First-principles data

formula	space group	system	method	remark	result	experimental value
In3Cu2Ti3	P-62m, no. 189	-	HSE06	doubtful	volume per atom 17 Å³ per atom	-
Nb2TiPtS8	P3m1, no. 156	-	r2SCAN+D3(BJ)	-	N(E) within ~0.4 eV of EF 0.358 states/eV per atom	-
InSeCl	P3m1, no. 156	-	LDA	doubtful: it relaxed to a cell whose proportions differ from the given one's by over 8%	me* 0.20 m₀	-
Zr3GeP	Cm, no. 8	ordering with Cm symmetry, 50% of pairs unlike	HSE06	doubtful: it includes the strain energy of another functional's geometry	ΔE vs. Cmcm order 120.2 meV atom⁻¹	-
NbTi2CrN4	Cm, no. 8	parallel spins	PBEsol	-	computed VBM–CBM gap 0.0 eV	-
NbCuO3	C2/m, no. 12	+1.5% [001] uniaxial strain	PBEsol	-	volume per atom 14 Å³ per atom	unstrained NbCuO3 (C2/m): volume 13.54 Å³/atom (diffraction)
SiCl4	I-43m, no. 217	at 1 gigapascals	DD-r2SCANH	doubtful: the result may owe much to the strain of another method's geometry	median of the energy distribution of optical transitions 14.74 eV	-
CaSr2Cl6	C2/m, no. 12	-	r²SCAN	-	volume per atom 28 Å³ per atom	-
PtAg2F6	P-3m1, no. 164	-	rev-vdW-DF2	-	formation enthalpy -1.3 eV/atom	-
Mg6S2Se3Te	Pm	-	PBEsol	-	me* 0.22 m₀	-
NbScCa2O6	Fm-3m, no. 225	-	DD-RSH-CAM	-	computed Eg (direct) 5.416 eV	-
CdK2	P6/mmm, no. 191	-	r²SCAN	-	formation enthalpy 0.1 eV/atom	-